Simulation summary

[PBEsol] monoclinic ZrHf2O6 in Cm, no. 8: theoretical direct band gap = 4.207 eV
[GFN1-xTB (tight binding)] Ga7N2P2As3 in R3m, +1.5% biaxial strain in the (0001) plane: strain energy per atom = 4.010 meV per atom, mean biaxial stress (tension positive) = 2.054 GPa
[PBEsol] rhombohedral CdSnAsSb in R3m, no. 160, [0001] axis strained uniaxially by +3%: mean density of states in a window of roughly ±0.2 eV centred on EF = 0.099 states/eV per atom, strain energy per atom = 5.416 meV per atom, σ (uniaxial, tension positive) = 1.843 GPa
[HSEsol] rhombohedral Al5P4Sb in R3m, no. 160: theoretical direct band gap = 1.355 eV
[PBEsol] hexagonal Cs2CdHgSb2 in P-6m2, no. 187: bulk modulus B0 = 23 GPa
[SOGGA11] orthorhombic Sc2HfPt3 in Immm, no. 71: volume = 19 Å^3/atom
[PBEsol] rhombohedral Ga3InS6 in R3, no. 146: bulk modulus B0 = 89 GPa
[HSE06] Sn7S5SeTe in R3m, on the lattice of Pb7S5SeTe: theoretical direct band gap = 0.515 eV
[HSE06+D3(BJ)] Si3GeS8 in I-42m: volume = 20 Å^3/atom
[HSE06] BaNi in P63/mmc (remark: doubtful): average band velocity magnitude at EF = 4.439 10⁵ m/s
[rVV10] trigonal TiZrTaSe6 in P3m1, no. 156, (0001)-plane biaxial strain: +1.5%: volume = 24 Å^3/atom
[r2SCAN] orthorhombic Ni2PdS4 in Cmmm, no. 65, at 3 gigapascals: distance from sulfur to the furthest atom in its first coordination sphere = 2.368 angstrom, dilatation ΔV/V = -3.111 %
[HSE06] rhombohedral GeSi7 in R3, no. 146, in the unit cell of SnSi7 (remark: doubtful): theoretical direct band gap = 0.319 eV
[PET-OMat-S (machine-learned potential)] cubic K2LiAlH6 in Fm-3m, no. 225, at 4.5 gigapascals: volume = 11 Å^3/atom
[SCAN+rVV10] A15 Ti3Pd: volume = 16 Å^3/atom
[PBEsol] MgAgAs-type TiPtGe, +3% biaxial (110) strain at constant perpendicular cell length: strain energy per atom = 34.32 meV per atom, mean biaxial stress (tension positive) = 9.865 GPa
[r2SCAN+D3(BJ)] In4SeS5 in Cm: volume = 23 Å^3/atom
[DD-r2SCANH] chalcopyrite magnesium silicon arsenide, (100)-plane biaxial strain: +0.8%: theoretical direct band gap = 2.000 eV [measured: unstrained MgSiAs2 (I-42d): optical gap 1.83 eV (at an unstated temperature)]
[r2SCAN] trigonal CsKRb2Te2 in P-3m1, no. 164: formation energy per atom = -1.2 eV atom⁻¹
[rVV10] rhombohedral SnSb2Te4 in R-3m, no. 166, [1-100] axis strained uniaxially by -0.5% (remark: doubtful: the gap is so narrow that the bands may be crossed or inverted): theoretical direct band gap = 0.117 eV
[Stillinger-Weber (force field)] tetragonal HgZnTe2 in I-42d, no. 122, at 3 gigapascals (remark: without LO-TO splitting): top zone-centre optical mode = 278 cm⁻¹
[r2SCAN] monoclinic Ag2PbI4 in C2/m, no. 12: lowest optical phonon frequency at Γ (imaginary shown as negative) = 15.29 cm⁻¹, orientationally averaged electronic relative permittivity εr,∞ = 5.232, long-wavelength refractive index n∞ averaged over polarisation directions = 2.287
[r2SCAN] orthorhombic Zr2Ni2Ga in Cmmm, no. 65: theoretical E_gap = 0.0 eV
[PBEsol] Y3PdAl3Ge2 in P-62m: C33 = 182.7 GPa, C44 = 91.26 GPa, Poisson's ratio from the Hill-averaged bulk and shear moduli = 0.238, longitudinal wave speed cL in a polycrystal = 5.579 km/s, transverse elastic wave velocity in the polycrystal = 3.272 km/s, ΘD (elastic) = 402.3 K